{"formula": "BeCd₃S₄", "sg": "No. 215", "case": "Bi_S defect, 1 in 16", "xc": "PET-OMat-S (machine-learned potential)", "ΔE_sub [eV]": 3.17}
{"formula": "zinc indium selenide", "sg": "No. 111", "case": "Cl_Se defect, 1 in 16", "xc": "DFT (r2SCAN)", "length of lattice vector a [Å]": 5.878, "lattice parameter c [Å]": 5.645, "mean dopant-site bond length (CN = 3) [Å]": 2.653, "per-atom volume change ΔV/V_0 [%]": 1.649}
{"formula": "CaRhO₃", "sg": "No. 63", "xc": "PBEsol+DMFT", "largest long-lived d-shell local moment in the paramagnetic state [μ_B]": 0.514, "largest unscreened (instantaneous) d-shell local moment [μ_B]": 1.390, "mass enhancement factor": 1.636}
{"formula": "Ti2Cu3Si", "sg": "P63/mmc", "xc": "HSEsol", "magnetization M [μB/atom]": 0.49}
{"formula": "ScPdP", "sg": "Pnma", "case": "(001) surface, 11.2 Å film", "xc": "DFT (r2SCAN)", "work function [eV]": 3.08}
{"formula": "ordered HfGa₀.₅Al₁.₅", "sg": "No. 166", "case": "Zr_Hf defect, 1 in 8", "xc": "hybrid DFT (HSE06)", "ΔE_sub [eV]": -0.37}
{"formula": "SrRuRhSi₂ (1 0 0)", "sg": "No. 119", "case": "6.2 Å film", "xc": "DFT (r2SCAN)", "average distance from each atom to its closest neighbor [Å]": 2.528, "vertical distance between the film's topmost and bottommost nuclei [Å]": 4.633, "smallest interatomic separation [Å]": 2.318}
{"formula": "Co₂FeSi", "sg": "No. 225", "case": "Li_Si defect, 1 in 8", "xc": "hybrid DFT (HSE06)", "ΔE_sub [eV]": 2.10}
{"formula": "HgGa₂Po₄", "sg": "No. 121", "xc": "DFT-PBEsol", "elastic stiffness constant C44 [GPa]": 14.27, "polycrystalline Poisson's ratio ν (Hill average)": 0.328, "longitudinal wave speed c_L in a polycrystal [km s⁻¹]": 2.454, "shear sound speed (polycrystalline) [km s⁻¹]": 1.241, "Debye temperature from elastic constants [K]": 128.2}
{"formula": "SnPtO₄", "sg": "No. 12", "case": "two-dimensional (2D) nanosheet, 1 layer", "xc": "DFT (LDA)", "ionization potential [eV]": 7.76}
{"formula": "kesterite-type CZGS", "case": "Be_Zn defect, 1 in 4", "xc": "RS-DDH", "calculated widest DOS gap near the Fermi level E_F [eV]": 1.734, "calculated highest occupied to lowest unoccupied eigenvalue gap [eV]": 1.734, "lab value": "undoped Cu2ZnGeS4 (I-4): band gap 2.25 eV (single crystal, spectroscopic ellipsometry at room temperature)"}
{"formula": "Sc2O2ClBr", "case": "Se substituting for Br in a sheet, 1 in 4", "xc": "r2SCAN+D3(BJ)", "remark": "doubtful: it includes the strain energy of another functional's geometry", "ΔE_sub [eV]": 2.69}
{"formula": "Zr6CoGa2", "sg": "P-62m", "xc": "DFT (r2SCAN)", "length of lattice vector a [Å]": 7.816, "lattice parameter c [Å]": 3.368}
{"formula": "CsIn₅S₈", "sg": "No. 12", "case": "neutral V_S defect (site 4 of 4), 28-atom cell", "xc": "r2SCAN+D3(BJ)", "calculated widest DOS gap near the Fermi level E_F [eV]": 1.505, "calculated highest occupied to lowest unoccupied eigenvalue gap [eV]": 1.505}
{"formula": "CoPtNi₂", "sg": "No. 123", "case": "neutral V_Ni defect, 32-atom cell, from the pure elements", "xc": "DFT-PBEsol", "E_f [eV]": 1.69}
{"formula": "Sr3Pt4Zn4", "sg": "C2/m", "case": "Cu substituting for Zn (4-fold site), 1 in 12", "xc": "DFT (r2SCAN)", "length of lattice vector a [Å]": 6.075, "lattice constant b [Å]": 25.92, "lattice parameter c [Å]": 4.301, "mean dopant-site bond length (CN = 4) [Å]": 2.560, "per-atom volume change ΔV/V_0 [%]": -0.444}
{"formula": "ordered Hf₀.₇₅Zr₀.₂₅IrSb", "sg": "No. 111", "xc": "DFT (r2SCAN)", "bulk modulus [GPa]": 154}
{"formula": "WVO₄ (1 1 0)", "sg": "No. 109", "case": "4.7 Å film", "xc": "DFT-PBEsol", "conduction band minimum below the vacuum level [eV]": 5.15}
{"formula": "ordered Mg₀.₅Cd₀.₅S₀.₅Se₀.₅ (11-20)", "sg": "No. 156", "case": "10.4 Å film", "xc": "HSE12", "calculated electronic band gap [eV]": 3.51}
{"formula": "Y₆AsN₂S₂ (1 1 0)", "sg": "No. 12", "case": "10.6 Å film", "xc": "r2SCAN+D3(BJ)", "calculated electronic band gap [eV]": 0.00}
{"formula": "Sr2MnGe2O7", "sg": "P-421m", "case": "neutral Ge-on-Sr antisite, 48-atom cell", "xc": "SOGGA", "net spin magnetization integrated over the cell [μ_B]": 20, "largest on-site spin moment [μ_B]": 4.377}
{"formula": "Cu₅Sn (1 0 0)", "sg": "No. 65", "case": "3.8 Å film", "xc": "HSE03", "remark": "doubtful: it includes the strain energy of another functional's geometry", "E_surf [J m⁻²]": 1.10}
{"formula": "ScPd₆Ga₂", "sg": "No. 12", "xc": "DFT (r2SCAN)", "smallest interatomic separation [Å]": 2.514}
{"formula": "TiRu₃P₂", "sg": "No. 26", "case": "neutral V_Ru defect (site 2 of 3), 24-atom cell", "xc": "HISS", "average DOS within approximately ±0.4 eV of the Fermi level [states/eV per atom]": 0.299}
{"formula": "Pt3Si", "sg": "Pnma", "case": "(001) surface, 5.5 Å film", "xc": "hybrid DFT (HSE06)", "remark": "doubtful: it includes the strain energy of another functional's geometry", "E_surf [J m⁻²]": 1.79}
{"formula": "chalcopyrite zinc tin diarsenide", "case": "Pd_Zn defect, 1 in 8", "xc": "hybrid DFT (HSE06)", "calculated highest occupied to lowest unoccupied eigenvalue gap [eV]": 0.000}
{"formula": "TiHf4NbC6", "sg": "P3m1", "case": "neutral C interstitial, 48-atom cell, from the pure elements", "xc": "PET-OMAD-S (machine-learned potential)", "E_f [eV]": 2.47}
{"formula": "In₃S₄", "sg": "No. 227", "xc": "DFT-PBEsol", "polycrystalline Poisson's ratio ν (Hill average)": 0.429, "longitudinal wave speed c_L in a polycrystal [km s⁻¹]": 3.961, "shear sound speed (polycrystalline) [km s⁻¹]": 1.398, "Debye temperature from elastic constants [K]": 164.7}
{"formula": "Sr₅Pd₂Ag", "sg": "No. 69", "case": "neutral Nᵢ defect, 32-atom cell, from the pure elements", "xc": "SevenNet-0 (machine-learned potential)", "E_f [eV]": -0.71}
{"formula": "VHfTaC₃ (1 0 0)", "sg": "No. 107", "case": "6.3 Å film", "xc": "DFT-PBEsol", "E_surf [J m⁻²]": 3.38}
{"formula": "CoCu₅Al₄", "sg": "No. 12", "xc": "PET-OMat-S (machine-learned potential)", "G_H [GPa]": 53.51, "Young's modulus (Voigt–Reuss–Hill average) [GPa]": 139.7, "polycrystalline Poisson's ratio ν (Hill average)": 0.305, "longitudinal wave speed c_L in a polycrystal [km s⁻¹]": 5.667, "shear sound speed (polycrystalline) [km s⁻¹]": 3.001, "Debye temperature from elastic constants [K]": 418.9}
{"formula": "Nb2W6Mo3", "sg": "C2/m", "case": "(110) surface, 8.8 Å film", "xc": "DFT-PBEsol", "average DOS within approximately ±0.2 eV of the Fermi level [states/eV per atom]": 0.841}